* potassium niobate (KNbO3) (P4mm, tetragonal), uniaxially strained by -1.5% along [001]: DFT (LDA) (remark: doubtful) average volume per atom 12.3 Å³/atom; vs experiment: unstrained KNbO3 (P4mm): volume 12.98 Å³/atom (diffraction)
* CuSbTe (C2/c, monoclinic): DFT-PBEsol (remark: doubtful: two programs disagree under PBEsol) average volume per atom 23.2 Å³/atom